WSiC2 [P3m1], (11-20) surface, 9.3 Å film; DFT (PBEsol); work function: 4.6 eV
CoSe [P-3m1], Cu substituting for Co, 1 in 18; DFT (PBEsol); density of states within about 0.4 eV of the Fermi level: 0.878 states/eV per atom; spin polarisation near the Fermi level: -1.15 %; net spin moment of the cell: 1.37 μB; largest spin moment on one atom: 0.480 μB
Ni3Al4 [C2/m]; DFT (PBEsol); volume: 14 Å³/atom
Si₇CGe₆ [#1]; GFN1-xTB (tight binding); density of states within about 0.4 eV of the Fermi level: 0.074 states/eV per atom
beta-YDS [#12], substitutional antimony impurity at the silicon site (Sb_Si), sublattice concentration 1/6; DFT (PBE) (remark: doubtful: it includes the strain energy of another functional's geometry); substitution energy: 6.3 eV
BaCuGaP₂ [#119]; PET-OMAD-S (machine-learned potential); shear modulus (Hill average): 27.67 GPa; Young's modulus (Hill average): 72.16 GPa; elastic constant C11: 129.4 GPa; elastic constant C12: 28.64 GPa; elastic constant C13: 37.04 GPa; elastic constant C33: 91.74 GPa
1T-tantalum(IV) sulfide, atomically thin sheet, number of layers: 2; r2SCAN meta-GGA; work function: 5.2 eV; vs experimental value: TaS2 (P-3m1): work function = 5.2 eV
NaY₂ScS₄ [#12]; PET-MAD-S 1.6 (machine-learned potential); energy of formation: -2.2 eV/atom
ordered WSe₁.₅Te₀.₅ [#12], atomically thin sheet, number of layers: 2; DFT (PBE); hole mass (harmonic mean over directions): 0.424 m_e
InGaN2 [R3m], (11-20) surface, 10.2 Å film; DFT (PBE); electron affinity: 4.7 eV
Ga₂AlP₃ [#119], (100) slab, film thickness 3.9 Å; PET-MAD-S 1.6+D3(BJ) (machine-learned potential); surface energy: 0.9 J/m2
PtPdSi2 [Pmc21], Bi substituting for Si (next to 4 Pd, 2 Pt and 2 Si), 1 in 16; DFT-LDA; density of states within about 0.4 eV of the Fermi level: 0.278 states/eV per atom
wurtzite GaSb [P63mc], (10-10) surface, 14.9 Å film; LAK; calculated band gap: 0.7 eV; vs experimental value: GaSb (P63mc): band gap = 0.84 eV (nanostructure, monochromated valence EELS onset)
NaLi₂Sb [#186]; GW (G0W0 from PBE); calculated band gap: 1.4 eV
BaCeO₂F₂ [#160], (112̄0) slab, film thickness 4.1 Å; DFT (PBE); electron affinity: 3.0 eV
SrPbTiSnO₆ [#160]; DFT (PBE); mean electronic relative permittivity: 5.962
CoNiSi₄ [#12]; r2SCAN+rVV10; density of states within about 0.4 eV of the Fermi level: 0.167 states/eV per atom
ZnHgSeTe [Pmm2], neutral Te vacancy, under +0.5% of biaxial strain in the (100) plane ({100} on the underlying tetragonal axes), 32-atom cell, from the pure elements; DFT (PBE); defect formation energy: 1.3 eV
GeSb₂S₂Te₂ [#160], atomically thin sheet, 1 ML; r2SCAN meta-GGA; calculated smallest direct gap: 0.430 eV
Au (gold), thin (111)-oriented layer, approximately 7 Å thick, with Pd on the outermost Au sites; DFT (PBE) (remark: doubtful); density of states within about 0.2 eV of the Fermi level: 1.246 states/eV per atom
rhombohedral LN [#161]; HSE06 hybrid DFT; calculated band gap: 4.9 eV; vs experimental value: band gap = 4.0 eV (trigonal)
ordered Hf₀.₅Ti₀.₅N [#123]; r2SCAN meta-GGA; density of states within about 0.4 eV of the Fermi level: 0.396 states/eV per atom
MgCu₂ [#227], neutral copper monovacancy (V_Cu), supercell of 24 atoms, under copper-rich conditions; PBE+D3(BJ) (remark: doubtful: it includes the strain energy of another functional's geometry); defect formation energy: 1.4 eV
PbSn2O3 [P21/m], (010) surface, 7.9 Å film; DFT (PBEsol); electron affinity: 3.5 eV
LaPdPt₄ [#65]; DFT (PBEsol); volume: 18 Å³/atom
Ga3P2As [Imm2]; r2SCAN meta-GGA (remark: doubtful: it includes the strain energy of another functional's geometry); energy of formation: -0.5 eV/atom
T2-MgAl2C2 [P-3m1], Pb substituting for Al, 1 in 12; DFT (PBEsol); substitution energy: 5.4 eV
CdSe, (110) film, about 8 Å thick, with S for the outermost Se; DFT-LDA; calculated smallest direct gap: 0.270 eV
wurtzite boron nitride, (112̄0) slab, film thickness 3.8 Å; non-SCC DFTB+LJ (tight binding); surface energy: 1.7 J/m2
TiN (titanium mononitride), substitutional boron impurity at the nitrogen site (B_N), sublattice concentration 1/16; DFT (PBEsol); substitution energy: 2.8 eV
rutile stannic oxide [#136], (001) slab, film thickness 9.6 Å; HSE06@PBE; ionization energy: 8.0 eV; vs experimental value: SnO2 (P42/mnm): ionisation energy = 7.9 eV (valence band maximum relative to vacuum)
B2 ruthenium monoaluminide; r2SCAN meta-GGA; density of states within about 0.4 eV of the Fermi level: 0.734 states/eV per atom